DFT results

Q: What does DFT (PBE) give for the tantalum tungsten molybdenum nitride Ta2W3MoN6 [Amm2] (uniaxially strained by +4.5% along [010])?
A: The mean atomic volume is 10.8 Å³/atom.

Q: What does HSE06@PBE give for AsB3GaN3 [Pmm2] (2 GPa)?
A: The calculated band gap Eg is 1.71 eV.

Q: What does HSE06@PBE give for Mo2Se5Te3W2 [P3m1] (sheared by +3.6% between the [11-20] and [1-100] axes)?
A: The calculated Eg^dir is 1.604 eV.

Task: estimate the DFT (PBEsol) result for Cl2CuN2Rh2 [R3m] (biaxially strained by +0.75% in the (11-20) plane).
Answer: strain component in the direction normal to (11-20) -0.719 %

Task: estimate the DFT (PBEsol) result for TeMoS6 [P4/mmm] (at 4 GPa).
Answer: mean atomic volume 26.8 Å³/atom

Task: estimate the DFT (r2SCAN) result for intermetallic CoPd2Ni [P2/m].
Answer: DOS within ~0.2 eV of EF 0.999 states/eV per atom, Fermi velocity averaged over the Fermi surface 3.022 10⁵ m/s, spin polarization near the Fermi level -74.42 % and maximum local spin moment 2.108 μ_B

Task: estimate the MACE-MPA-0 (machine-learned potential) result for the indium copper oxide InCu7O4 [P2/m] (biaxially strained by +3% in the (100) plane).
Answer: mean atomic volume 14.4 Å³/atom

Task: estimate the HSE06@PBE result for ilmenite-type LiNbO3 [R-3] (12 GPa).
Answer: calculated band gap Eg 5.73 eV
Experimentally, LiNbO3 (trigonal, R3c) at ambient pressure has a band gap of 4.2 eV (single crystal).

Task: estimate the DFT (PBE) result for the scandium manganese boride Sc3Mn3B [Fd-3m].
Answer: calculated gap between occupied and unoccupied bands at the sampled k-points (may overestimate the band gap, reported as 0 below 0.1 eV) 0.00 eV

Task: estimate the DFT (LDA) result for fcc Ca [Fm-3m].
Answer: DOS within ~0.2 eV of EF 1.196 states/eV per atom, Fermi velocity averaged over the Fermi surface 3.418 10⁵ m/s, direction-averaged ωp 3.547 eV and mean ρ0 × λ over crystal directions 12.30 10⁻¹⁶ Ω m²

Q: What does DFT (LDA) give for the indium gallium phosphide InGaP2 [Cm] (uniaxially strained by +1.5% along [100])?
A: The calculated band gap Eg is 0.47 eV.
Measurements on unstrained Ga0.5In0.5P (alloy, F-43m) find a band gap of 1.9 eV (298 K, direct, random alloy (disordered Ga/In)).

Q: What does DFT (PBEsol) give for the scandium indium nitride ScInN2 [R-3m]?
A: The calculated Eg^dir is 2.520 eV.

Q: What does GFN1-xTB (tight binding) give for 2H-GeSi (uniaxially strained by +1% along [1-100])?
A: The mean atomic volume is 23.3 Å³/atom.

Task: estimate the PBE+U result for the nickel zinc tantalum oxide Ni2Zn2Ta2O9 [P-3c1].
Answer: mean atomic volume 11.2 Å³/atom

Q: What does DFT (LDA) give for AsCuGe [F-43m] (remark: without LO-TO splitting)?
A: The maximum zone-center phonon frequency (no LO-TO splitting) is 157 cm⁻¹.

Task: estimate the PBE+D3(BJ) result for the bismuth telluride Bi2Te [P-3m1] (at the lattice parameters of Bi2Se).
Answer: average nearest-neighbor distance 3.053 Å and average first-shell bond length around the Te site 3.123 Å

Task: estimate the MACE-MPA-0 (machine-learned potential) result for diamond cubic Si [Fd-3m].
Answer: mean atomic volume 20.4 Å³/atom
Measurements on it find a volume of 20.02 Å³/atom (298 K, diffraction).

Q: What does DFT (PBE) give for the platinum palladium silicide Pt3PdSi4 [Pm] (biaxially strained by -0.8% in the (001) plane)?
A: The a-axis lattice constant is 5.602 Å, the unit-cell edge length b is 3.564 Å, the c is 6.078 Å, the crystallographic density Dx is 11.00 g cm⁻³, the average nearest-neighbor distance is 2.439 Å and the minimum distance from Pd to its nearest neighbors is 2.441 Å.

Task: estimate the PET-OMAD-S (machine-learned potential) result for MgPb2TeO6 [Fm-3m] (+0.75% biaxial strain in the (001) plane) (remark: without LO-TO splitting).
Answer: maximum zone-center phonon frequency (no LO-TO splitting) 742 cm⁻¹
In experiments on unstrained MgPb2TeO6 (Fm-3m), the highest zone-centre phonon is 761 cm⁻¹ (powder, Raman).

Task: estimate the DFT (PBE) result for the titanium cobalt nickel silicide TiCoNiSi3 [R3m] (biaxially strained by -2% in the (0001) plane).
Answer: strain component in the direction normal to (0001) 1.819 %

Q: What does DFT (r2SCAN) give for fluorite-type CoSi2 [Fm-3m]?
A: The DOS within ~0.2 eV of EF is 0.320 states/eV per atom and the Fermi velocity averaged over the Fermi surface is 7.997 10⁵ m/s.

Task: estimate the PET-MAD-S 1.6 (machine-learned potential) result for hexagonal WSi2 [P6222] (+1% biaxial strain in the (11-20) plane).
Answer: mean atomic volume 13.5 Å³/atom
Experimentally, unstrained WSi2 (I4/mmm) has a volume of 13.48 Å³/atom (diffraction).

Q: What does DFT (LDA) give for PbSeTeZn [R3m] (remark: doubtful: it includes the strain energy of another functional's geometry)?
A: The enthalpy of formation is -0.18 eV/atom.

Q: What does PET-OMat-S (machine-learned potential) give for the lanthanum lead germanide LaPbGe [P-6m2]?
A: The mean atomic volume is 29.2 Å³/atom.